Computed values

OsSi in Pm-3m | PBE | Fermi velocity averaged over the Fermi surface 8.692 10⁵ m/s
BaAs2 in P6/mmm, on the lattice of BaSi2 | PW91 (remark: doubtful) | Fermi velocity averaged over the Fermi surface 6.217 10⁵ m/s
InSb in Pmmn, #59, ε_[100] = -2.25%, uniaxial | PBE+D3(BJ) (remark: doubtful) | Fermi velocity averaged over the Fermi surface 10.39 10⁵ m/s
MnTe in P63/mmc, #194, (11-20) in-plane biaxial strain of +3%, no out-of-plane cell relaxation | PBEsol | Fermi velocity averaged over the Fermi surface 3.234 10⁵ m/s | largest on-site spin moment 3.760 μ_B | total energy per atom referenced to zero strain 8.637 meV atom⁻¹ | mean biaxial stress (tension positive) 2.646 GPa; vs experimental value: MnTe (P63/mmc): ordered moment = 4.62 μB (for Mn, at 2 K, by neutron diffraction, on a single crystal)
AuGaSSe in Cm, #8 | PBE+D3(BJ) | Fermi velocity averaged over the Fermi surface 2.940 10⁵ m/s
HfNbN2 in P4/mmm, #123 | r2SCAN (remark: doubtful) | Fermi velocity averaged over the Fermi surface 8.440 10⁵ m/s
L12 Cu3Pt | PBEsol (remark: doubtful) | Fermi velocity averaged over the Fermi surface 6.007 10⁵ m/s
TiS2 in P-3m1, #164, (0001) in-plane biaxial strain of +3%, no out-of-plane cell relaxation | LDA | Fermi velocity averaged over the Fermi surface 2.979 10⁵ m/s | total energy per atom referenced to zero strain 17.41 meV atom⁻¹ | mean biaxial stress (tension positive) 5.112 GPa
CdNiO2 in P3m1, #156, in the CdZnO2 lattice | LDA | Fermi velocity averaged over the Fermi surface 1.672 10⁵ m/s | largest on-site spin moment 1.432 μ_B
CuSnO2 in P4mm, #99 | rev-vdW-DF2 | Fermi velocity averaged over the Fermi surface 3.665 10⁵ m/s
hcp Ru in P63/mmc, #194 | r2SCAN (remark: doubtful) | Fermi velocity averaged over the Fermi surface 6.870 10⁵ m/s
TiNb in Pm-3m, #221 | LDA (VWN) (remark: doubtful) | Fermi velocity averaged over the Fermi surface 3.764 10⁵ m/s